Simulation summary

Formula, Symmetry, Functional, Result, expt.
rhombohedral cadmium mercury zinc selenide (CdHgZn5Se7), R3m, CAM-B3LYP, calculated smallest direct gap 3.659 eV, -
orthorhombic OsC4O4, Ibam, rVV10, volume 16 Å³ per atom, OsC4O4 (P21/c): volume 15.84 Å³/atom (diffraction)
rhombohedral ordered InP0.5As0.5, R3m, LAK, calculated band gap 0.9 eV, -
monoclinic ScAlB2N4, Pm, DFT-HSE06, calculated band gap 3.6 eV, -